First-principles data

r2SCAN predicts that YO [Fm-3m] has a shear modulus of 90 GPa and a modulus of elasticity of 226 GPa.
r2SCAN gives La4NiCd [No. 216] a shear modulus of 17 GPa and a modulus of elasticity of 45 GPa.
r2SCAN gives Os2B [No. 194] a shear modulus of 212 GPa and a modulus of elasticity of 538 GPa.
r2SCAN predicts that Mg2In2O5 [No. 55] has a shear modulus of 80 GPa and a modulus of elasticity of 206 GPa.
r2SCAN+rVV10 gives PbICl [No. 62] a shear modulus of 12 GPa and a modulus of elasticity of 32 GPa.
r2SCAN predicts that Nb12TlInSi4C6 [No. 174] has a shear modulus of 94 GPa and a modulus of elasticity of 242 GPa.
r2SCAN predicts that MgAl2O4 [No. 160] has a shear modulus of 106 GPa and a modulus of elasticity of 270 GPa. In the lab, MgAl2O4 (Fd-3m) shows a shear modulus of 106 GPa (294 K, impulse excitation of vibration) and a Young's modulus of 250 GPa (ceramic).
r2SCAN predicts that GdLu2H3O3 [No. 62] has a shear modulus of 71 GPa and a modulus of elasticity of 179 GPa.
r2SCAN predicts that In2Ga4O9 [No. 193] has a shear modulus of 87 GPa and a modulus of elasticity of 228 GPa.
r2SCAN gives La3InO6 [No. 148] a shear modulus of 40 GPa and a modulus of elasticity of 109 GPa.
r2SCAN+U predicts that WBO4 [No. 141] has a shear modulus of 129 GPa and a modulus of elasticity of 334 GPa.
r2SCAN gives ScZrMnAl3 [P-3m1] a shear modulus of 84 GPa and a modulus of elasticity of 198 GPa.
r2SCAN gives Mg3Pt17Ga4 [No. 47] a shear modulus of 75 GPa and a modulus of elasticity of 202 GPa.
r2SCAN gives TiSi39C40 [No. 8] a shear modulus of 192 GPa and a modulus of elasticity of 448 GPa.
r2SCAN+rVV10 predicts that K2MoO(O2)F4 [Cmc21] has a shear modulus of 11 GPa and a modulus of elasticity of 29 GPa.
r2SCAN+rVV10 predicts that NaAl3Ge [No. 129] has a shear modulus of 32 GPa and a modulus of elasticity of 81 GPa.